Calculated properties

Ir3Rh (Pm-3m), (111) facet, t_film = 4.4 Å by DFT-HSE06 → calculated bandgap 0.00 eV
Zr4RuRh (P4/mmm), (101) facet, t_film = 9.4 Å by optB88-vdW → calculated bandgap 0.00 eV
ZrHgS2 (R-3m) by DFT-PBEsol (remark: doubtful: it relaxed to a cell whose proportions differ from the given one's by over 8%) → calculated bandgap 0.00 eV
In2VO5 (Cmcm), (001) facet, t_film = 5.1 Å by DFT-HSE06 (remark: doubtful) → calculated bandgap 1.29 eV
In2S3 (Cc) by WC → calculated bandgap 1.55 eV [experiment: In2S3 (I41/amd): band gap = 2.12 eV (powder, optical characterisation)]
InGaBi2 (I-42d), (110) facet, t_film = 6.9 Å by DFT-HSE06 → calculated bandgap 0.40 eV
K2Zn2ScInCl12 (C2) by WC → calculated bandgap 3.86 eV
Mo2C (Pnnm), (010) facet, t_film = 7.8 Å by DFT-r2SCAN → calculated bandgap 0.00 eV [experiment: bulk Mo2C (phase not stated): band gap = 0 eV (a metal, no gap)]